Task: estimate the mBJ result for MoWSnS6 (Cm, monoclinic).
Answer: calculated electronic band gap 0.56 eV

Q: What does r2SCAN+rVV10+SOC give for PbZnLiNaSe4 (Pc, monoclinic)?
A: The enthalpy of formation is -0.76 eV per atom.

Task: estimate the HSE06 result for PdGeSe4 (P2/m) (remark: doubtful).
Answer: calculated lowest direct band-gap energy E_dir 0.791 eV

Measurements on SrAl4O7 (C2/c) find a = 13.039, b = 9.011, c = 5.536 Å (crystal structure refinement, on the paper's own axes). Measurements on SrAl4O7 (β, orthorhombic, Cmme) find a density of 4.84 g/cm³ (single crystal, X-ray density, phase prepared at high pressure).
Q: What does r2SCAN give for strontium dialuminate (C2/c, monoclinic) (-2% uniaxial strain along [010])?
A: The length of lattice vector a is 13.15 Å, the unit cell dimension b is 8.849 Å, the lattice parameter c is 5.567 Å, the calculated density is 3.283 g cm⁻³, the mean nearest-neighbor separation is 1.804 Å and the minimum distance from Al to its nearest neighbors is 1.715 Å.

Q: What does PBEsol give for MoNbSSe3 (P3m1, trigonal)?
A: The mean density of states in a window of roughly ±0.2 eV centred on EF is 0.511 states/eV per atom.

Q: What does PET-MAD-S 1.6 (machine-learned potential) give for GaVO4 (I-4)?
A: The elastic tensor component C44 is 7.75 GPa and the νH is 0.073.

Task: estimate the r2SCAN+D3(BJ) result for Ag2AsOF5 (Imm2, orthorhombic).
Answer: mean high-frequency relative permittivity 2.374 and directionally averaged long-wavelength refractive index 1.541

Q: What does AM05 give for AlY2ScN4 (P2/m, monoclinic) (remark: doubtful: the gap is so narrow that the bands may be crossed or inverted)?
A: The calculated lowest direct band-gap energy E_dir is 0.120 eV.

Task: estimate the MACE-MPA-0 (machine-learned potential) result for GaW2C (P63/mmc, hexagonal) (remark: without LO-TO splitting).
Answer: highest Γ-point phonon frequency 385 1/cm

Q: What does LDA+U give for FeZrSr2O6 (Fm-3m, cubic)?
A: The total magnetic moment per atom is 0.40 μB per atom.

Task: estimate the vdW-DF3-opt2 result for AlNiRuHf (F-43m, cubic).
Answer: atomic volume 14.5 Å^3/atom

Q: What does PBEsol give for AgAuBr6 (P312, trigonal)?
A: The softest optical mode frequency at q = 0 (negative if unstable) is 31.29 1/cm.